At the HSE06@PBE level, GaInSSe (P3m1) (biaxially strained by +3.6% in the (0001) plane, cell otherwise fixed) shows a calculated direct band gap of 0.329 eV. According to DFT-PBE, tungsten(VI) oxide (P4/nmm) (biaxially strained by -3% in the (110) plane, cell otherwise fixed) has a calculated direct band gap of 0.639 eV. Experimentally, unstrained WO3 (P21/c) has a smallest direct gap of 3.5 eV (direct optical gap, photoelectrochemical). According to DFT-PBEsol, HfGe3O8 (Cm) (remark: doubtful) has a calculated direct band gap of 2.218 eV. At the HSE06@PBE level, cubic double perovskite TaBiBa₂O₆ (+2% strain applied along the [111] axis) shows a calculated direct band gap of 3.690 eV. Experiment gives TaBiBa2O6 (R-3) a band gap of 3.2 eV (film, 40 nm, optical absorption). According to HSEsol, Ga2PN (P-4m2) has a calculated direct band gap of 0.256 eV. At the DFT-PBE level, LaRbS₂ (R3̄m) ((0001)-plane biaxial strain: +2%) shows a calculated direct band gap of 2.930 eV. At the DFT-PBEsol level, ScAlN2 (P3m1) (on the lattice of AlGaN2) shows a calculated direct band gap of 2.955 eV. At the DFT (LDA) level, ZnSe (P63mc) (on the lattice of ZnS) shows a calculated direct band gap of 2.314 eV. Measurements on unstrained ZnSe (wurtzite, P63mc) find a band gap of 2.8 eV. According to GW (G₀W₀@PBEsol), ZrTiO₄ (Pmmn) has a calculated direct band gap of 3.843 eV. When ZrTiO4 (alloy, Pbcn) is measured, the band gap is 3.65 eV (diffuse reflectance at room temperature). According to revTPSS, titanium orthosilicate (P2) ((010)-plane biaxial strain: +3%) has a calculated direct band gap of 3.716 eV. At the DFT-HSE06 level, cesium copper trichloride (C222₁) shows a calculated direct band gap of 0.804 eV. In experiments on CsCuCl3 (hexagonal, P6122), the optical gap is 2.2 eV (film, 298 K, direct, UV-Vis Tauc plot). According to PBEsol0, tetragonal perovskite BTO ((110)-plane biaxial strain: +1.6%) has a calculated direct band gap of 4.299 eV. Measurements on unstrained BaTiO3 (tetragonal, P4mm) find a smallest direct gap of 3.13 eV (single crystal, 298 K, from k^2 extrapolation, optical absorption edge).